Simulation summary

fcc silver by CHGNet 0.3.0 (machine-learned potential) → Voigt–Reuss–Hill shear modulus 16.84 GPa, E_Hill 46.96 GPa, elastic stiffness coefficient c11 87.55 GPa, elastic stiffness coefficient c12 66.96 GPa, elastic stiffness coefficient c44 23.43 GPa, Poisson's ratio (Voigt–Reuss–Hill average) 0.394 [lab value: shear modulus 28.6 GPa, Young's modulus 82.7 GPa (fcc), C11 124 GPa (single crystal, 300 K), C12 89.4 GPa (single crystal), C44 46.12 GPa (fcc, single crystal, 300 K), Poisson's ratio 0.37 (fcc, annealed)]
InScN2 (R3m) by PET-OMat-S (machine-learned potential) → Voigt–Reuss–Hill shear modulus 47.65 GPa, E_Hill 127.1 GPa, elastic stiffness coefficient c11 211.7 GPa, elastic stiffness coefficient c12 97.02 GPa, elastic stiffness coefficient c13 78.26 GPa, elastic stiffness coefficient c33 214.3 GPa
BaSrHfTiO6 (P42/mmc) by MACE-MPA-0 (machine-learned potential) → Voigt–Reuss–Hill shear modulus 101.4 GPa, E_Hill 252.7 GPa, elastic stiffness coefficient c11 302.2 GPa, elastic stiffness coefficient c12 100.5 GPa, elastic stiffness coefficient c13 94.95 GPa, elastic stiffness coefficient c33 307.0 GPa
RuCoB2 (P21/m) by MACE-MPA-0 (machine-learned potential) (remark: doubtful: it relaxed to a cell whose proportions differ from the given one's by over 8%) → Voigt–Reuss–Hill shear modulus 97.98 GPa, E_Hill 264.7 GPa, Poisson's ratio (Voigt–Reuss–Hill average) 0.351, aggregate compressional wave velocity VP 7.085 km/s, vt (polycrystal) 3.396 km/s, ΘD (elastic) 549.1 K
FeSi-type osmium monosilicide (P2_13, no. 198) by DFT (PBE) → Voigt–Reuss–Hill shear modulus 78.38 GPa, E_Hill 209.3 GPa, elastic stiffness coefficient c11 249.2 GPa, elastic stiffness coefficient c12 192.9 GPa, elastic stiffness coefficient c44 150.9 GPa
orthorhombic ZnTe2O5 (Pbcn, no. 60) by MACE-MPA-0 (machine-learned potential) → Voigt–Reuss–Hill shear modulus 24.60 GPa, E_Hill 64.99 GPa, Poisson's ratio (Voigt–Reuss–Hill average) 0.321, aggregate compressional wave velocity VP 4.148 km/s, vt (polycrystal) 2.130 km/s, ΘD (elastic) 285.9 K
BAlNAs (Pmc21), on the lattice of BAlNP by DFT (PBEsol) → Voigt–Reuss–Hill shear modulus 44.29 GPa, E_Hill 123.8 GPa, Poisson's ratio (Voigt–Reuss–Hill average) 0.398, aggregate compressional wave velocity VP 7.554 km/s, vt (polycrystal) 3.114 km/s
fcc copper by SevenNet-l3i5 (machine-learned potential) → Voigt–Reuss–Hill shear modulus 40.26 GPa, E_Hill 111.2 GPa, Poisson's ratio (Voigt–Reuss–Hill average) 0.381, aggregate compressional wave velocity VP 4.833 km/s, vt (polycrystal) 2.121 km/s, ΘD (elastic) 313.2 K [lab value: shear modulus 47 GPa (298 K), Young's modulus 117 GPa (bulk material), Poisson's ratio 0.34 (isotropic), longitudinal speed of sound 5010 m/s (298 K, rolled), transverse speed of sound 2320 m/s (A1 (fcc)), Debye temperature 342 K (from elastic constants)]
rock-salt cadmium sulfide by DFT (PBEsol) → Voigt–Reuss–Hill shear modulus 38.47 GPa, E_Hill 100.2 GPa, total energy per atom referenced to the wurtzite (B4) structure 84.09 meV per atom, Poisson's ratio (Voigt–Reuss–Hill average) 0.302, aggregate compressional wave velocity VP 4.710 km/s, vt (polycrystal) 2.511 km/s [lab value: CdS (P63mc): Young's modulus 45 GPa, longitudinal speed of sound 4.5 km/s (single crystal, 300 K, piezoelectrically active mode), transverse speed of sound 1.8 km/s (300 K); CdS (hexagonal, P63mc): shear modulus 15 GPa (polycrystal, 293 K), Poisson's ratio 0.38 (293 K, polycrystal average from single-crystal data)]
cubic CoHfSi (F-43m, no. 216) by PET-OMat-S (machine-learned potential) → Voigt–Reuss–Hill shear modulus 56.60 GPa, E_Hill 150.1 GPa, elastic stiffness coefficient c11 229.5 GPa, elastic stiffness coefficient c12 101.3 GPa, elastic stiffness coefficient c44 52.10 GPa, Poisson's ratio (Voigt–Reuss–Hill average) 0.326
Ga2AlAs3 (Imm2) by DFT (PBEsol) → Voigt–Reuss–Hill shear modulus 41.47 GPa, E_Hill 104.0 GPa
Cu3Au-type Au3Li by SevenNet-l3i5 (machine-learned potential) → Voigt–Reuss–Hill shear modulus 19.86 GPa, E_Hill 55.82 GPa, elastic stiffness coefficient c11 123.1 GPa, elastic stiffness coefficient c12 85.78 GPa, elastic stiffness coefficient c44 20.70 GPa, Poisson's ratio (Voigt–Reuss–Hill average) 0.405
monoclinic ZnMn4O8 (C2/m, no. 12) by CHGNet 0.3.0 (machine-learned potential) → Voigt–Reuss–Hill shear modulus 23.58 GPa, E_Hill 63.53 GPa, Poisson's ratio (Voigt–Reuss–Hill average) 0.347, aggregate compressional wave velocity VP 4.764 km/s, vt (polycrystal) 2.305 km/s, ΘD (elastic) 337.9 K
Mg2Zn3O5 (R3m) by rigid-ion Morse (force field) → Voigt–Reuss–Hill shear modulus 34.54 GPa, E_Hill 95.67 GPa, elastic stiffness coefficient c11 207.4 GPa, elastic stiffness coefficient c12 112.7 GPa, elastic stiffness coefficient c13 95.41 GPa, elastic stiffness coefficient c33 224.3 GPa
MnSe (P63/mmc) by PET-OMat-S (machine-learned potential) → Voigt–Reuss–Hill shear modulus 27.61 GPa, E_Hill 62.53 GPa, Poisson's ratio (Voigt–Reuss–Hill average) 0.133, aggregate compressional wave velocity VP 3.348 km/s, vt (polycrystal) 2.179 km/s, ΘD (elastic) 266.0 K [lab value: MnSe (cubic, Fm-3m): Debye temperature 360 K]
Sc2ZnSnO6 (P-6m2) by MACE-MPA-0+D3(BJ) (machine-learned potential) → Voigt–Reuss–Hill shear modulus 29.40 GPa, E_Hill 82.87 GPa, elastic stiffness coefficient c11 196.6 GPa, elastic stiffness coefficient c12 174.2 GPa, elastic stiffness coefficient c13 117.5 GPa, elastic stiffness coefficient c33 178.0 GPa
orthorhombic Sn3Se2Te (Immm, no. 71) by WC → Voigt–Reuss–Hill shear modulus 26.96 GPa, E_Hill 68.89 GPa, Poisson's ratio (Voigt–Reuss–Hill average) 0.278, aggregate compressional wave velocity VP 3.763 km/s, vt (polycrystal) 2.088 km/s, ΘD (elastic) 226.1 K
SnAl4 (I4/mmm) by MACE-MPA-0 (machine-learned potential) → Voigt–Reuss–Hill shear modulus 11.81 GPa, E_Hill 33.20 GPa, elastic stiffness coefficient c11 87.61 GPa, elastic stiffness coefficient c12 44.16 GPa, elastic stiffness coefficient c13 48.35 GPa, elastic stiffness coefficient c33 72.32 GPa
tetragonal CdLi2SiTe4 (I-4, no. 82) by PBE+D4 → Voigt–Reuss–Hill shear modulus 13.20 GPa, E_Hill 34.79 GPa, elastic stiffness coefficient c11 43.44 GPa, elastic stiffness coefficient c12 23.20 GPa, elastic stiffness coefficient c13 27.51 GPa
tetragonal Au6PdPt (P4/mmm, no. 123) by MACE-MPA-0 (machine-learned potential) → Voigt–Reuss–Hill shear modulus 32.57 GPa, E_Hill 91.08 GPa, elastic stiffness coefficient c11 175.8 GPa, elastic stiffness coefficient c12 135.7 GPa, elastic stiffness coefficient c13 136.3 GPa, elastic stiffness coefficient c33 176.1 GPa
Ga2CS (P3m1) by PET-OMat-S (machine-learned potential) → Voigt–Reuss–Hill shear modulus 49.47 GPa, E_Hill 122.0 GPa, elastic stiffness coefficient c11 196.4 GPa, elastic stiffness coefficient c12 53.45 GPa, elastic stiffness coefficient c13 24.26 GPa, elastic stiffness coefficient c33 118.3 GPa
hexagonal AgNaAs (P6_3/mmc, no. 194) by PET-MAD-S 1.6 (machine-learned potential) → Voigt–Reuss–Hill shear modulus 22.27 GPa, E_Hill 58.86 GPa, elastic stiffness coefficient c11 118.7 GPa, elastic stiffness coefficient c12 39.27 GPa, elastic stiffness coefficient c13 47.72 GPa, elastic stiffness coefficient c33 48.29 GPa
tetragonal AlZnSc2 (P4/mmm, no. 123) by SevenNet-l3i5 (machine-learned potential) → Voigt–Reuss–Hill shear modulus 24.92 GPa, E_Hill 67.81 GPa, elastic stiffness coefficient c11 102.9 GPa, elastic stiffness coefficient c12 61.09 GPa, elastic stiffness coefficient c13 77.70 GPa, elastic stiffness coefficient c33 91.83 GPa
Nb (Im-3m) by GFN1-xTB (tight binding) → Voigt–Reuss–Hill shear modulus 33.87 GPa, E_Hill 91.43 GPa, elastic stiffness coefficient c11 142.4 GPa, elastic stiffness coefficient c12 80.90 GPa, elastic stiffness coefficient c44 36.13 GPa, Poisson's ratio (Voigt–Reuss–Hill average) 0.350 [lab value: shear modulus 38 GPa (bcc), Young's modulus 103 GPa (bcc, 298 K), C11 246.5 GPa (bcc, single crystal, 300 K, adiabatic), C12 135 GPa (bcc), C44 28.7 GPa (bcc, single crystal, adiabatic), Poisson's ratio 0.38]